formula, space group, case, theory, result, lab value
Ti8N7, P4332, -, PBEsol, G-modulus 171 GPa; Young's modulus 421 GPa, -
TmMg₂, "I4/mmm, tetragonal", -, r2SCAN, V/N 25.1 Å³ per atom, -
BaPdS, "P2₁3, cubic", no spin, r2SCAN, ΔHf -1.35 eV atom⁻¹, -
LiNi₄Ga₃Rh₄O₁₆, "P-4m2, tetragonal", -, r2SCAN, V/N 10.4 Å³ per atom, -
W3NiGa2C, Fd-3m, -, r2SCAN, V/N 12.7 Å³ per atom, -
Ba₃Y₂F₁₂, "P4/mbm, tetragonal", -, r2SCAN, incompressibility 61 GPa, -
NaNb₃O₈, "Pmmn, orthorhombic", -, HSE06, V/N 14.3 Å³ per atom, volume = 14.05 Å³/atom (diffraction)
Pt3Rh4Se13, P3, -, r2SCAN+rVV10, V/N 20.0 Å³ per atom, -